compound & space group & case & expt. & theory & result \\
\hline
W2Mo2SeTe7 & P3m1, no. 156 & neutral V_W defect (next to 3 Se and 3 Te), 36-atom supercell & - & LDA & largest spin moment on one atom 0.001 μB \\
La-Au-Al compound LaAuAl3 & I4mm, no. 107 & (100) face, 6.5-Å-thick slab & bulk LaAuAl3 (I4mm): band gap = 0 eV (a metal, no gap) & PBE & theoretical band gap 0.00 eV \\
(010)-oriented Na2Bi2S3Te surface & Cm, no. 8 & 4.2-Å-thick slab & - & LDA & electron affinity 3.18 eV \\
Pt-Cu-Al compound PtCuAl3 & P3m1, no. 156 & neutral V_Pt defect, 30-atom supercell & - & PBE & mean outward shift of the defect site's first shell of neighbours -0.065 Å; largest shift of a host atom 0.159 Å \\